InGa2AlSb4 (R3m, #160) | M08-HX | theoretical lowest direct band-gap energy E_dir 2.854 eV
Sc2PbZrO6 (R3, #146) | DFT (r2SCAN) | theoretical lowest direct band-gap energy E_dir 3.644 eV
CaSeO4 (I41/amd, #141) | hybrid DFT (HSE06) | theoretical lowest direct band-gap energy E_dir 5.833 eV
Ga2Al2BAs5 (R3m), +0.5% biaxial strain in the (10-10) plane | hybrid DFT (HSE06) | theoretical lowest direct band-gap energy E_dir 0.796 eV | E_strain 0.576 meV/atom | avg. in-plane stress (+ = tension) 0.869 GPa
InBiO4 (P2/c, #13) | HISS | theoretical lowest direct band-gap energy E_dir 2.403 eV
CsKCaH4 (I4mm, #107) | hybrid DFT (HSE06) | theoretical lowest direct band-gap energy E_dir 4.210 eV
SO3 (P21/c, #14), +3% biaxial strain in the (010) plane, other dimensions held | r2SCAN+D3(BJ) | theoretical lowest direct band-gap energy E_dir 6.281 eV
chalcopyrite AgAlTe2, -0.8% biaxial strain in the (110) plane | hybrid DFT (HSE06) | theoretical lowest direct band-gap energy E_dir 2.087 eV [observed: unstrained AgAlTe2 (chalcopyrite, I-42d): band gap = 2.27 eV (300 K)]
AlB2N3 (Cmc21, #36), at 12 GPa | DFT (LDA) | theoretical lowest direct band-gap energy E_dir 4.558 eV
Ga2SeS (R3m), +2% biaxial strain in the (0001) plane, other dimensions held | r2SCAN+D3(BJ) | theoretical lowest direct band-gap energy E_dir 1.385 eV
BaZrN2 (I-42d, #122) | mBEEF | theoretical lowest direct band-gap energy E_dir 2.950 eV [observed: BaZrN2 (P4/nmm): smallest direct gap = 1.99 eV (298 K, diffuse reflectance)]
Li2GaO2F (P-3m1, #164), on the lattice of Li2AlO2F | DFT (r2SCAN) | theoretical lowest direct band-gap energy E_dir 5.992 eV
1T-SnS2, at 1.5 GPa | HSE06+D3(BJ) | theoretical lowest direct band-gap energy E_dir 2.826 eV [observed: SnS2 (CdI2 type, P-3m1) at ambient pressure: smallest direct gap = 2.88 eV (single crystal, forbidden direct transitions, optical absorption)]
ordered MgS0.8Se0.2 (R3m, #160) | revPBE0 | theoretical lowest direct band-gap energy E_dir 4.468 eV
SOBr2 (P21/m, #11) | HSE06+D3(BJ) | theoretical lowest direct band-gap energy E_dir 3.758 eV | G_Hill 4.92 GPa | VRH-averaged elastic modulus E 12.21 GPa | isotropic Poisson ratio (VRH) 0.241
Al7P4Sb3 (R3m, #160) | M11-L | theoretical lowest direct band-gap energy E_dir 1.173 eV
Ba3SSe2 (C2/c, #15) | r2SCANh | theoretical lowest direct band-gap energy E_dir 3.051 eV
CdBe4S2Se3 (Imm2, #44), -1.5% uniaxial strain along [010] | CAM-B3LYP | theoretical lowest direct band-gap energy E_dir 5.936 eV
Cs4Na2PAs (P-6m2, #187) | DFT (PBEsol) | theoretical lowest direct band-gap energy E_dir 0.526 eV
HfThCl8 (I-4m2, #119) | r2SCAN+D3(BJ)+SOC | theoretical lowest direct band-gap energy E_dir 3.726 eV
InSbS4 (I-4) | hybrid DFT (HSE06) | theoretical lowest direct band-gap energy E_dir 2.954 eV
Sc3InN4 (I4/mmm), -2% uniaxial strain along [001] | r2SCAN0 | theoretical lowest direct band-gap energy E_dir 2.769 eV
ZnCdSn2O6 (R3) | hybrid DFT (HSE06) | theoretical lowest direct band-gap energy E_dir 2.729 eV
LiBSe2 (I-42d) | hybrid DFT (HSE06) | theoretical lowest direct band-gap energy E_dir 2.812 eV
ordered Sn0.5Ge0.5O2 (Cmmm, #65), -1.5% biaxial strain in the (001) plane | evGW@r2SCAN | theoretical lowest direct band-gap energy E_dir 3.955 eV
WMo2STe3Se2 (Cm, #8) | hybrid DFT (HSE06) | theoretical lowest direct band-gap energy E_dir 1.717 eV
BaLaAuS3 (Cmcm), on the lattice of BaLaAgS3 | DFT (r2SCAN) | theoretical lowest direct band-gap energy E_dir 2.139 eV
Na2GeN2 (I4/mmm, #139), -1.5% biaxial strain in the (100) plane | PBEsol+SOC | theoretical lowest direct band-gap energy E_dir 0.621 eV
ScY2N3 (Immm) | TM (remark: doubtful: the gap is so narrow that the bands may be crossed or inverted) | theoretical lowest direct band-gap energy E_dir 0.600 eV
RbPBr6 (C2/m, #12), +3% biaxial strain in the (001) plane, other dimensions held | hybrid DFT (HSE06) | theoretical lowest direct band-gap energy E_dir 1.739 eV | E_strain 1.744 meV/atom | avg. in-plane stress (+ = tension) 0.223 GPa
Zn2TeSe (Cm), +1.6% biaxial strain in the (001) plane | hybrid DFT (HSE06) | theoretical lowest direct band-gap energy E_dir 2.088 eV [observed: unstrained ZnSe0.5Te0.5 (alloy, F-43m): band gap = 2.12 eV]
cubic ZnTe, +2.25% shear strain between [110] and [001] | DD-r2SCANH | theoretical lowest direct band-gap energy E_dir 2.312 eV [observed: unstrained ZnTe (F-43m): band gap = 2.3 eV (300 K)]